r2SCAN predicts that CuIn₂Zr [P4/mmm, #123] (fixed ZrAgIn₂ cell) has a near-Fermi-level density of states (DOS, window half-width ≈ 0.2 eV) of 0.368 states/eV per atom and a mean carrier speed at the Fermi energy of 5.946 10⁵ m/s. Experiment gives Co4MgY (F-43m) an ordered moment of 1 μB (for Co, spontaneous magnetization per Co atom). r2SCAN gives Co₄MgY [F4̄3m, #216] a near-Fermi-level density of states (DOS, window half-width ≈ 0.2 eV) of 1.049 states/eV per atom, a degree of spin polarisation around E_F of -62.62 % and a highest spin magnetic moment among all atomic sites of 1.700 Bohr magnetons. HSE06 predicts that Co₃Mo [Pm3̄m, #221] (remark: doubtful) has a near-Fermi-level density of states (DOS, window half-width ≈ 0.2 eV) of 0.259 states/eV per atom, a degree of spin polarisation around E_F of 60.32 % and a highest spin magnetic moment among all atomic sites of 0.780 Bohr magnetons. WC predicts that DyMn₂Si₂ [I4/mmm, #139] has a near-Fermi-level density of states (DOS, window half-width ≈ 0.2 eV) of 4.159 states/eV per atom, a degree of spin polarisation around E_F of -68.82 % and a highest spin magnetic moment among all atomic sites of 4.812 Bohr magnetons. LDA predicts that LaNi₂P₂ [I4/mmm, #139] (pressure: 5 GPa) has a near-Fermi-level density of states (DOS, window half-width ≈ 0.2 eV) of 0.350 states/eV per atom. r2SCAN+SOC predicts that C₄MoTaV₂ [R3m, #160] has a near-Fermi-level density of states (DOS, window half-width ≈ 0.2 eV) of 0.412 states/eV per atom. PBEsol predicts that AlW₂ [I4/mcm, #140] (fixed Nb₂Al cell) has a near-Fermi-level density of states (DOS, window half-width ≈ 0.2 eV) of 0.687 states/eV per atom, an isotropically averaged Drude plasma energy of 3.651 eV, an unscreened plasma energy in the basal plane of 3.138 eV, an ω_p ∥ c of 4.506 eV, a ⟨ρλ⟩ (orientational average) of 14.65 10⁻¹⁶ Ω m² and a ρλ figure of merit for basal-plane transport of 19.15 10⁻¹⁶ Ω m². HSE06 gives Sn3Pb2Si3 [Amm2] (at 2 GPa) a near-Fermi-level density of states (DOS, window half-width ≈ 0.2 eV) of 0.055 states/eV per atom. MS-PBEl gives AgAuPtY [I4̄m2, #119] (uniaxial strain ∥ [001]: +1%, transverse dimensions constant) a near-Fermi-level density of states (DOS, window half-width ≈ 0.2 eV) of 0.360 states/eV per atom, a mean carrier speed at the Fermi energy of 5.898 10⁵ m/s, a total energy per atom referenced to zero strain of 1.078 meV per atom and a uniaxial stress (tension positive) of 1.957 GPa. optB88-vdW predicts that Cr₃TiW₂ [Amm2, #38] has a near-Fermi-level density of states (DOS, window half-width ≈ 0.2 eV) of 0.549 states/eV per atom. SG4 predicts that Cu₅Rh [P4/mmm, #123] (fixed AuCu₅ cell) has a near-Fermi-level density of states (DOS, window half-width ≈ 0.2 eV) of 0.725 states/eV per atom. r2SCAN gives Mo₂NiPt [Pmm2, #25] a near-Fermi-level density of states (DOS, window half-width ≈ 0.2 eV) of 0.759 states/eV per atom and a mean carrier speed at the Fermi energy of 3.543 10⁵ m/s. r2SCAN gives MoNiSi [Imma, #74] (fixed MoNiGa cell) a near-Fermi-level density of states (DOS, window half-width ≈ 0.2 eV) of 0.646 states/eV per atom, an isotropically averaged Drude plasma energy of 3.186 eV and a ⟨ρλ⟩ (orientational average) of 15.03 10⁻¹⁶ Ω m². BLYP predicts that Sr2TiNbO6 [I4/m] (+1% uniaxial strain along [110]) has a near-Fermi-level density of states (DOS, window half-width ≈ 0.2 eV) of 0.225 states/eV per atom. LDA predicts that PtTa [Cmcm, #63] has a near-Fermi-level density of states (DOS, window half-width ≈ 0.2 eV) of 0.853 states/eV per atom and a mean carrier speed at the Fermi energy of 3.476 10⁵ m/s. PBEsol predicts that CuInPtSc [F4̄3m, #216] (fixed ScPtPdIn cell) has a near-Fermi-level density of states (DOS, window half-width ≈ 0.2 eV) of 0.522 states/eV per atom, a mean carrier speed at the Fermi energy of 5.633 10⁵ m/s, an isotropically averaged Drude plasma energy of 5.159 eV and a ⟨ρλ⟩ (orientational average) of 11.09 10⁻¹⁶ Ω m². rVV10 predicts that ZrSe₃ (zirconium triselenide) [P2₁/m, #11] (uniaxial strain ε = -2% along [010]) has a near-Fermi-level density of states (DOS, window half-width ≈ 0.2 eV) of 0.091 states/eV per atom, a total energy per atom referenced to zero strain of 3.597 meV per atom and a uniaxial stress (tension positive) of -2.277 GPa. HISS predicts that Ga₄Si [I4/m, #87] has a near-Fermi-level density of states (DOS, window half-width ≈ 0.2 eV) of 0.346 states/eV per atom. SCAN predicts that HfRh2Pt [P4/mmm] (on the lattice of HfRh2Ni) has a near-Fermi-level density of states (DOS, window half-width ≈ 0.2 eV) of 0.456 states/eV per atom and a mean carrier speed at the Fermi energy of 5.988 10⁵ m/s. HSE12s gives AlCuZn₂ [Pmm2, #25] a near-Fermi-level density of states (DOS, window half-width ≈ 0.2 eV) of 0.208 states/eV per atom and a mean carrier speed at the Fermi energy of 10.21 10⁵ m/s. MS0 predicts that Al₂LiNi [Fm3̄m, #225] (fixed LiPtAl₂ cell) has a near-Fermi-level density of states (DOS, window half-width ≈ 0.2 eV) of 0.259 states/eV per atom, a mean carrier speed at the Fermi energy of 9.384 10⁵ m/s and a highest spin magnetic moment among all atomic sites of 0.000 Bohr magnetons. PBEsol gives AlV [P2₁/m, #11] a near-Fermi-level density of states (DOS, window half-width ≈ 0.2 eV) of 0.711 states/eV per atom, a mean carrier speed at the Fermi energy of 2.668 10⁵ m/s, a polycrystalline shear modulus in the Voigt-Reuss-Hill approximation of 77.69 GPa, a VRH Young's modulus of 199.0 GPa, a Hill-averaged Poisson ratio of 0.281 and a polycrystalline longitudinal sound velocity of 7.399 km s⁻¹. LAK predicts that MgRhZr₂ [P4mm, #99] (uniaxial strain ε = +0.5% along [110]) has a near-Fermi-level density of states (DOS, window half-width ≈ 0.2 eV) of 0.439 states/eV per atom and a mean carrier speed at the Fermi energy of 4.290 10⁵ m/s. HSE06 gives AlB2-type yttrium disilicide (uniaxial strain ε = -0.8% along [0001]) a near-Fermi-level density of states (DOS, window half-width ≈ 0.2 eV) of 0.572 states/eV per atom, a mean carrier speed at the Fermi energy of 6.833 10⁵ m/s, a total energy per atom referenced to zero strain of 0.360 meV per atom and a uniaxial stress (tension positive) of -0.770 GPa. rev-vdW-DF2 gives CuNi₂PdSc₄ [R3̄m, #166] (applied [0001]–[11̄00] shear of +3%) a near-Fermi-level density of states (DOS, window half-width ≈ 0.2 eV) of 0.690 states/eV per atom. AM05 predicts that AsKLiRb [F4̄3m, #216] has a near-Fermi-level density of states (DOS, window half-width ≈ 0.2 eV) of 0.884 states/eV per atom and a mean carrier speed at the Fermi energy of 0.865 10⁵ m/s. SOGGA predicts that Al₂NbRhRu₂ [P4mm, #99] has a near-Fermi-level density of states (DOS, window half-width ≈ 0.2 eV) of 0.497 states/eV per atom. r2SCAN predicts that HfZrZnIn [I4/mmm] (at 15 GPa) has a near-Fermi-level density of states (DOS, window half-width ≈ 0.2 eV) of 0.705 states/eV per atom. PBEsol predicts that AlAsB₃P₃ [Amm2, #38] has a near-Fermi-level density of states (DOS, window half-width ≈ 0.2 eV) of 0.058 states/eV per atom. r2SCAN predicts that As₄Ca₂HfZr [P2/m, #10] has a near-Fermi-level density of states (DOS, window half-width ≈ 0.2 eV) of 0.110 states/eV per atom. PBEsol gives C₂SbV₄Zn [P6̄m2, #187] a near-Fermi-level density of states (DOS, window half-width ≈ 0.2 eV) of 0.795 states/eV per atom, a polycrystalline shear modulus in the Voigt-Reuss-Hill approximation of 83.95 GPa, a VRH Young's modulus of 215.4 GPa, a single-crystal elastic constant C11 of 278.7 GPa, a single-crystal elastic constant C12 of 108.4 GPa and a single-crystal elastic constant C13 of 117.9 GPa. WC gives S₄Sc₂Ti [Cmmm, #65] a near-Fermi-level density of states (DOS, window half-width ≈ 0.2 eV) of 0.615 states/eV per atom.